Calculated properties

PET-MAD-S 1.6 (machine-learned potential) predicts that marcasite-type ruthenium diarsenide (space group Pnnm) has an atomic volume of 16.9 Å³/atom. When it is measured, the volume is 16.61 Å³/atom (diffraction).